| crystal | space group | system | lab value | functional | result |
|---|---|---|---|---|---|
| NaCrF6 | P-1 | (110) surface | - | r2SCAN+U+rVV10 | surface energy 0.24 J/m² |
| (150)-oriented Ti<sub>2</sub>O<sub>3</sub> surface | Immm, orthorhombic | - | Ti2O3 (R-3c): work function 3.9 eV (single crystal, (10-12) face, UHV cleaved) | r²SCAN | work function 2.83 eV |
| ScAl<sub>2</sub>Se<sub>4</sub> | R-3m, rhombohedral | - | - | vdW-DF-cx | density 4.14 g/cm³; energy above competing phases 92 meV/atom; states at Fermi level 0.39 per eV per atom |
| Na<sub>3</sub>AuO<sub>3</sub> | P4<sub>2</sub>/mnm, tetragonal | - | - | r²SCAN | calculated band gap 2.32 eV |
| Y<sub>3</sub>Si<sub>6</sub>N<sub>11</sub> | P4bm, tetragonal | - | - | r²SCAN | density 4.12 g/cm³; energy above competing phases -43 meV/atom; cohesive energy 6.18 eV/atom |
| Sr<sub>2</sub>HfTiO<sub>6</sub> | P2<sub>1</sub>/c, monoclinic | - | - | r²SCAN | density 6.47 g/cm³; energy above competing phases 13 meV/atom; cohesive energy 6.71 eV/atom |
| IrPd<sub>12</sub>Pt<sub>12</sub>Cu<sub>7</sub> | Pm-3m, cubic | - | - | r²SCAN | formation energy -0.07 eV per atom |
| Sm(HCO<sub>2</sub>)<sub>3</sub> | R3m, rhombohedral | - | volume 9.81 Å³/atom (293 K, diffraction) | r2SCAN+rVV10 | volume 9.7 Å³ per atom |
| Ca<sub>3</sub>HgTe<sub>3</sub>Se | Pm-3m, cubic | - | - | r2SCAN+rVV10 | volume 29.8 Å³ per atom |
| GaAlSeS | R3m, rhombohedral | - | - | r²SCAN | formation energy -0.85 eV per atom |
| V<sub>3</sub>AsN | Cmcm, orthorhombic | - | - | r²SCAN | density 6.62 g/cm³; energy above competing phases 61 meV/atom; cohesive energy 5.19 eV/atom; states at Fermi level 0.60 per eV per atom |
| Cs<sub>2</sub>HgBe<sub>11</sub>NiHf<sub>12</sub>Te<sub>12</sub> | P1, triclinic | - | - | r2SCAN+rVV10 | volume 23.9 Å³ per atom |
| Zr<sub>3</sub>In<sub>2</sub>N<sub>2</sub> | R-3m, rhombohedral | ISPIN = 1 | - | r²SCAN | density 7.45 g/cm³; cohesive energy 5.66 eV/atom; states at Fermi level 0.677 per eV per atom |
| Sc<sub>3</sub>Hf<sub>6</sub>Ti<sub>3</sub>AsTe<sub>23</sub> | P3, trigonal | - | - | r²SCAN | density 6.58 g/cm³; energy above competing phases 46 meV/atom; cohesive energy 4.27 eV/atom; states at Fermi level 0.25 per eV per atom |
| Ti2FeCo3Ge2 | Pn-3m | - | - | r²SCAN | bulk modulus 189 GPa |
| NaCu<sub>5</sub>S<sub>3</sub> | P6<sub>3</sub>22, hexagonal | - | - | r²SCAN | magnetic moment 0.00 μB per atom |
| Sr<sub>7</sub>Ag<sub>7</sub>CuHg(AsO<sub>4</sub>)<sub>8</sub> | Cm, monoclinic | - | - | r2SCANh | volume 14.6 Å³ per atom |
| 6H-BaRuO<sub>3</sub> | P6<sub>3</sub>/mmc, hexagonal | - | BaRuO3 (R-3m): volume 13.78 Å³/atom (diffraction) | r²SCAN | volume 13.4 Å³ per atom |
| Zn<sub>3</sub>BeTe<sub>4</sub> | Pmn2<sub>1</sub>, orthorhombic | - | - | r2SCAN+rVV10 | volume 26.6 Å³ per atom |
| Cu<sub>3</sub>VTe<sub>3</sub>Se | R3m, rhombohedral | neutral Vac<sub>Cu</sub>, copper-rich environment | - | r2SCAN+rVV10 | formation energy 0.72 eV |
| TlBi<sub>7</sub>V<sub>8</sub>O<sub>32</sub> | P2, monoclinic | - | - | r²SCAN | formation energy -2.06 eV per atom |
| monoclinic LaTaO4 | P21/c | neutral Ta vacancy | - | r²SCAN | change of the net moment by a vacancy 1 μB |
| BaAcCu4 | C2/m | (100) surface | - | r²SCAN | surface energy 0.71 J/m² |
| Zn<sub>3</sub>GeO<sub>2</sub>N<sub>2</sub> | Pmc2<sub>1</sub>, orthorhombic | - | - | HSE06 | calculated least direct gap 2.44 eV; calculated band gap with spin-orbit coupling 2.44 eV; density 5.88 g/cm³; energy above competing phases 17 meV/atom |
| ZrTe<sub>2</sub> | P-3c1, trigonal | - | ZrTe2 (P-3m1): formation enthalpy -294.1 kJ/mol (powder, 298.15 K, fluorine combustion calorimetry) | r2SCAN+rVV10 | formation energy -1.03 eV per atom |
| Ca15Ge9O32 | P1 | - | - | r²SCAN | calculated band gap 3.02 eV |
| GaNb3O9 | Pmc21 | - | - | r²SCAN | volume 12.1 Å³ per atom |
| ScRu<sub>2</sub>Sn | Fm-3m, cubic | - | - | r²SCAN | density 9.35 g/cm³; energy above competing phases -35 meV/atom; cohesive energy 5.51 eV/atom; states at Fermi level 0.90 per eV per atom |
| Al<sub>2</sub>Ge<sub>3</sub>O<sub>9</sub> | P321, trigonal | carriers: electrons | - | HSE06 | least vertical distance from the electrons' band to the next, near its edge, in HSE06, up to 5 eV 1.71 eV |
| Mg<sub>2</sub>InVN<sub>4</sub> | I-42m, tetragonal | - | - | HSE06 | calculated least direct gap 3.35 eV; calculated band gap with spin-orbit coupling 2.56 eV |
| Fr<sub>2</sub>Si<sub>4</sub>O<sub>9</sub> | P6<sub>3</sub>/m, hexagonal | - | - | r²SCAN | shear modulus 76 GPa; Young's modulus 182 GPa |
| Zr<sub>4</sub>SnB<sub>2</sub>N<sub>2</sub> | P6<sub>3</sub>mc, hexagonal | - | - | PBEsol | magnetic moment 0.00 μB per atom |